Simulation summary

compound & space group & case & functional & remark & result & experiment \\
\hline
Tl6SiGeF14 & Cmmm & at 1.5 GPa & HSE06@PBE & - & theoretical direct band gap 4.563 eV & - \\
Sc3LaB & Pm-3m & - & MACE-MPA-0 (machine-learned potential) & - & G_VRH 35.65 GPa; aggregate Young's modulus Y (VRH) 87.71 GPa; elastic stiffness coefficient c11 105.3 GPa; elastic stiffness coefficient c12 28.59 GPa; elastic stiffness coefficient c44 33.97 GPa & - \\
BaTaO3 & Pm-3m, no. 221 & (111)-plane biaxial strain: +3% & PET-OMAD-S (machine-learned potential) & without LO-TO splitting & highest optical phonon frequency at Γ 526 cm⁻¹ & - \\
Fe6NiO8 & P-1, no. 2 & - & PBE+U & - & E_form -1.47 eV atom⁻¹ & - \\
1T-HfSe2 & P-3m1 & +1.6% uniaxial strain along [11-20] & PBE+D3(BJ) & doubtful & average ε∞ 12.32 & unstrained HfSe2 (P-3m1): electronic permittivity 8.05 (in the basal plane, infrared reflectivity) \\
Cd2Zn2S3Se & P3m1, no. 156 & - & PET-OMat-S (machine-learned potential) & - & compression modulus 56 GPa & - \\
4H-silicon carbide & - & +0.8% [1-100] uniaxial strain & LDA & - & theoretical VBM–CBM gap 2.23 eV & unstrained SiC (4H, P63mc): band gap 3.23 eV (300 K) \\
BaCaZr2O6 & Amm2, no. 38 & - & PBEsol & - & E_form -3.35 eV atom⁻¹ & - \\
Zr2Ni & I4/mcm, no. 140 & - & TPSS & - & theoretical VBM–CBM gap 0.00 eV & band gap 0 eV (a metal, no gap) \\
Ti4CN3 & P4/mmm, no. 123 & under uniaxial strain of +2% in the [001] direction, other dimensions fixed & GFN1-xTB (tight binding) & - & E_strain 5.017 meV per atom; uniaxial normal stress (compression negative) 7.414 GPa & - \\
Sr2TiMoO6 & I4/m, no. 87 & - & HSE06 & - & magnetic moment 0.20 Bohr magnetons per atom & - \\
cubic BaTiO3 & Pm-3m & -0.5% uniaxial strain along [110] & r²SCAN & - & E_strain 0.299 meV per atom; uniaxial normal stress (compression negative) -1.518 GPa & - \\
K4AsF & R-3m, no. 166 & - & PBE+D3(BJ) & - & theoretical VBM–CBM gap 0.42 eV & - \\
InGa2AlAs4 & P-4m2, no. 115 & under uniaxial strain of -3.6% in the [100] direction, other dimensions fixed & PET-OMAD-S+D3(BJ) (machine-learned potential) & without LO-TO splitting & highest optical phonon frequency at Γ 389 cm⁻¹ & - \\
In3AlN4 & P3m1, no. 156 & - & HSE06 & - & theoretical direct band gap 1.167 eV & - \\
HgTe (mercury telluride) & F-43m, no. 216 & +0.8% [110] uniaxial strain & MACE-MPA-0 (machine-learned potential) & - & E_strain 0.298 meV per atom; uniaxial normal stress (compression negative) 0.322 GPa & - \\
MnFe2Ni9 & P4/mmm, no. 123 & under biaxial strain of +2.25% in the (001) plane, other dimensions fixed & PBEsol & - & magnetic moment 1.23 Bohr magnetons per atom & - \\
CuNi3Ag2Sn2 & Pmm2, no. 25 & - & r²SCAN & doubtful: it includes the strain energy of another functional's geometry & E_form 0.03 eV atom⁻¹ & - \\
B4SbN3 & P-43m, no. 215 & - & PBE & - & density 4.851 g cm⁻³; mean nearest-neighbour distance 1.765 Å; a 4.138 Å; average distance from the N site to its 4 nearest neighbors 1.727 Å & - \\
KMgBO3 & P63/mmc, no. 194 & - & PBEsol & - & electron effective mass 0.45 mₑ & - \\
Sn4Ge9C3 & P3m1, no. 156 & - & PBEsol & - & density 5.768 g cm⁻³; mean nearest-neighbour distance 2.244 Å; a 3.864 Å; unit-cell edge length c 25.93 Å; average distance from the C site to its 4 nearest neighbors 2.234 Å & - \\
ScGaN2 & R-3m, no. 166 & - & PBE+D2 & doubtful: it includes the strain energy of another functional's geometry & E_form -1.05 eV atom⁻¹ & - \\
Cu2ZnO4 & I41/amd & - & LDA & - & a 5.378 Å; unit-cell edge length c 10.07 Å; density 5.852 g cm⁻³; mean nearest-neighbour distance 1.839 Å & - \\
GeSSe & - & nanosheet, uniaxial strain of +1.2% in the sheet plane, transverse to the shortest primitive vector & PW91 & doubtful: the gap is so narrow that the bands may be crossed or inverted & theoretical direct band gap 0.695 eV & - \\
Ga4SbAs3 & P-43m & on the lattice of In4SbAs3 & PBE & doubtful & G_VRH 22.20 GPa; aggregate Young's modulus Y (VRH) 45.61 GPa; elastic stiffness coefficient c11 40.94 GPa; elastic stiffness coefficient c12 3.66 GPa; elastic stiffness coefficient c44 24.94 GPa; ν_VRH 0.027 & - \\
NbMo3S8 & Pmm2 & +1.5% shear strain between [100] and [001] & MS2 & - & average DOS within approximately ±0.4 eV of the Fermi level 0.226 states/eV per atom & - \\
tsumoite (bismuth monotelluride) & - & (0001)-plane biaxial strain: -0.8% & PBE+D3(BJ) & - & E_strain 0.792 meV per atom; average in-plane stress (σxx + σyy)/2 (tensile > 0) -0.505 GPa & - \\
In2AlAs2Sb & P3m1, no. 156 & P = 2 GPa & r²SCAN & - & a 4.269 Å; unit-cell edge length c 10.56 Å; density 5.264 g cm⁻³; mean nearest-neighbour distance 2.592 Å; shortest bond length from In to its first coordination sphere 2.599 Å; longest center-to-vertex distance in the In coordination polyhedron 2.717 Å & - \\
SrNaInHg & P4/nmm, no. 129 & - & rev-vdW-DF2 & - & E_form -0.34 eV atom⁻¹ & - \\
W4S3Se4Te & Cm & -0.8% uniaxial strain along [010] & r²SCAN+D3(BJ) & - & longest center-to-vertex distance in the Te coordination polyhedron 2.701 Å; average strain perpendicular to the loading direction 0.140 % & - \\
Th2Sn3Bi3 & R-3m, no. 166 & under uniaxial strain of +3% in the [0001] direction, other dimensions fixed & PET-OMat-S (machine-learned potential) & - & E_strain 7.452 meV per atom; uniaxial normal stress (compression negative) 2.642 GPa & - \\
TiSTe & - & nanosheet, uniaxial strain of -1.5% in the sheet plane, transverse to the shortest primitive vector & PBEsol & - & work function Φ 5.03 eV & - \\